Formula	Space group	Theory	Volume [Å³/atom]	measured
CoSO4	Pnma	PBE+U	11.8	volume = 11.45 Å³/atom (diffraction)